WHfO5 (space group Pm), -1.2% uniaxial strain along [001]
functional: r²SCAN
ΔE vs. the undeformed cell: 0.561 meV/atom
uniaxial stress (+ tensile, − compressive): -1.157 GPa

NiPS3 (nickel hexathiohypodiphosphate) (space group C2/m), +3.6% uniaxial strain along [010]
functional: PBE+D3(BJ)
remark: not the ground state
magnetization M: 0.4 Bohr magnetons per atom

Mo4S3Se3Te2 (space group Pm)
functional: PBE+D3(BJ)
V/N: 20 Å3/atom

TlCsF3 (space group Fm-3m), -1% biaxial strain in the (001) plane
functional: RPBE
calculated energy band gap: 1.7 eV

Co2NiZn7O10 (space group P3m1)
functional: PBE+U
V/N: 12 Å3/atom

MgCd7Se8 (space group P3m1)
functional: LAK
electron band mass: 0.14 m₀

HgBe3O4 (space group I-42m)
functional: PBEsol+U
V/N: 9 Å3/atom

Ga4TeSeS2, isolated sheet
functional: r²SCAN
electron band mass: 0.21 m₀

ZrSi3O8 (space group P-4m2)
functional: PET-OMAD-S+D3(BJ) (machine-learned potential)
V/N: 20 Å3/atom

VLi4KO5 (space group P-1)
functional: PBE+U
magnetization M: 0.0 Bohr magnetons per atom

Sb4GaAlAs6 (space group P3m1)
functional: PBE
calculated energy band gap: 0.0 eV

LaGa6 (space group Pm-3m)
functional: r²SCAN
remark: without LO-TO splitting
highest phonon wavenumber at q = 0 (without LO–TO splitting): 401 cm^-1

SrPtGe3 (space group I4mm)
functional: PBEsol
a-axis length: 4.485 Å
c lattice constant: 10.07 Å
density ρ: 8.209 g/cm³
average nearest-neighbor distance: 2.648 Å
experiment: a = 4.486, c = 10.136 Å (BaNiSn3 type, powder, X-ray Rietveld refinement)

WPb2ZnO5 (space group P3m1)
functional: revTPSS
calculated energy band gap: 0.0 eV

NiWO4 (nickel tungsten oxide) (space group P2/c)
functional: PBEsol
V/N: 10 Å3/atom
experiment: volume 10.65 Å³/atom (diffraction)

SnZrHfS6 (space group P3m1), at 8 GPa
functional: PBE
mean density of states in a window of roughly ±0.2 eV centred on E_F: 0.453 states/eV per atom